Calculated properties

1. BaAuO2 (C2/m): DFT-r2SCAN mean electronic relative permittivity 5.427, long-wavelength refractive index (mean over directions) 2.329
2. vanadyl arsenate (P4/nmm, no. 129), at the lattice parameters of VPO5: BEEF-vdW calculated band gap 1.79 eV
3. HfIrCoAl (F-43m): DFT-PBEsol bulk modulus 206 GPa
4. PbSi3 (C2/m, no. 12): DFT-r2SCAN density of states within about 0.2 eV of the Fermi level 0.059 states/eV per atom
5. KSrSb (F-43m): DFT (LDA) formation energy -0.77 eV/atom
6. WPt5 (P-62m, no. 189), uniaxial strain ∥ [1-100]: +3%, transverse dimensions constant: EAM (force field) (remark: without LO-TO splitting) highest zone-center phonon 139 cm-1
7. MoN2 (P63/mmc), -2.4% uniaxial strain along [11-20]: DFT-r2SCAN (remark: without LO-TO splitting) highest zone-center phonon 1135 cm-1
8. Nb2Ta2GeSi (P4mm): optB86b-vdW volume 17.0 Å³/atom
9. BaP2 (I4_1/amd, no. 141): DFT-HSE06 calculated band gap 0.00 eV
10. Sc6AlN7 (Immm, no. 71), -0.8% equibiaxial strain in (001): PET-OMAD-S (machine-learned potential) energy relative to the unstrained cell 2.046 meV/atom, mean in-plane stress, positive in tension -3.917 GPa
11. Sr2IrPtIn4 (Amm2, no. 38): DFT-r2SCAN lowest optical phonon at the zone centre (negative if imaginary) 69.18 cm⁻¹
12. Si4C3Ge (P-43m, no. 215): DFT-r2SCAN volume 12.6 Å³/atom
13. 1T-TaSe2 (P-3m1): DFT (LDA) density of states within about 0.2 eV of the Fermi level 0.475 states/eV per atom, mean Fermi velocity 5.923 10⁵ m/s
14. Zr8AgAuIn2 (C2/m, no. 12): OFR2 density of states within about 0.4 eV of the Fermi level 0.915 states/eV per atom
15. RbIBr2 (R-3m): SevenNet-l3i5 (machine-learned potential) elastic constant C11 5.97 GPa, elastic constant C12 4.25 GPa, elastic constant C13 5.82 GPa, elastic constant C33 12.88 GPa, elastic constant C44 0.23 GPa
16. silicon diselenide (Pa-3, no. 205): r²SCAN+rVV10 density of states within about 0.4 eV of the Fermi level 0.351 states/eV per atom
17. Ca4AuGa (P4/mmm, no. 123): SG4 density of states within about 0.2 eV of the Fermi level 0.707 states/eV per atom
18. Cu2Si (Cmcm, no. 63): N12 volume 12.1 Å³/atom
19. Sr2CN2Cl2 (C2/m): PET-OMAD-S (machine-learned potential) volume 20.6 Å³/atom [experiment: volume 20.98 Å³/atom (diffraction)]
20. Ag2BiAsO6 (C2, no. 5), +2.4% uniaxial deformation along [100]: optPBE-vdW energy relative to the unstrained cell 2.926 meV/atom, uniaxial stress, positive in tension 2.833 GPa
21. SrGe2Br6 (C2/m, no. 12): r²SCAN+rVV10 hole mass (harmonic mean over directions) 1.163 m_e
22. Al2SiTe (I-42d, no. 122): DD-RSH-CAM calculated band gap 1.55 eV
23. VCo2Al (Fm-3m, no. 225): SevenNet-0 (machine-learned potential) (remark: without LO-TO splitting) highest zone-center phonon 264 cm-1
24. ZrGaAl (P4/nmm): MACE-MPA-0 (machine-learned potential) volume 17.9 Å³/atom